{"formula": "K2TlTaSe4", "sg": "I-42m", "case": "-2.4% biaxial strain in the (001) plane", "xc": "DFT-r2SCAN", "remark": "without LO-TO splitting", "maximum zone-center phonon frequency (no LO-TO splitting) [cm⁻¹]": 272}
{"formula": "SnSb2Te4", "sg": "R-3m, no. 166", "case": "(0001) in-plane biaxial strain of +2.4%, no out-of-plane cell relaxation", "xc": "DFT (LDA)", "remark": "without LO-TO splitting", "maximum zone-center phonon frequency (no LO-TO splitting) [cm⁻¹]": 156, "measured": "unstrained SnSb2Te4 (rhombohedral septuple-layer, R-3m): highest zone-centre phonon 162.4 cm⁻¹ (single crystal, 300 K, Raman)"}
{"formula": "RbLiBr2", "sg": "Immm, no. 71", "case": "uniaxial [100] strain of +1.5%", "xc": "DFT-r2SCAN", "remark": "without LO-TO splitting", "maximum zone-center phonon frequency (no LO-TO splitting) [cm⁻¹]": 367}
{"formula": "NiAs-type ScTe", "sg": "P63/mmc", "case": "+1% uniaxial strain along [1-100]", "xc": "DFT-r2SCAN", "remark": "without LO-TO splitting", "maximum zone-center phonon frequency (no LO-TO splitting) [cm⁻¹]": 210}
{"formula": "CuC2N3", "sg": "Cmcm, no. 63", "case": "-1% biaxial strain parallel to (010)", "xc": "rVV10", "remark": "doubtful: it relaxed to a cell whose proportions differ from the given one's by over 8%; without LO-TO splitting", "maximum zone-center phonon frequency (no LO-TO splitting) [cm⁻¹]": 2361, "measured": "unstrained CuC2N3 (Cmcm): highest zone-centre phonon 2294 cm⁻¹ (powder, Raman and infrared spectroscopy)"}
{"formula": "BaCaBeSb2", "sg": "Cmc2_1, no. 36", "xc": "DFT-r2SCAN", "remark": "without LO-TO splitting", "maximum zone-center phonon frequency (no LO-TO splitting) [cm⁻¹]": 359}
{"formula": "La2Cr2O3Se2", "sg": "I4/mmm, no. 139", "xc": "DFT-r2SCAN", "remark": "not the ground state; without LO-TO splitting", "maximum zone-center phonon frequency (no LO-TO splitting) [cm⁻¹]": 445}
{"formula": "Sc3HfTa2P6", "sg": "C2/m, no. 12", "xc": "PET-OMAD-S (machine-learned potential)", "remark": "without LO-TO splitting", "maximum zone-center phonon frequency (no LO-TO splitting) [cm⁻¹]": 394}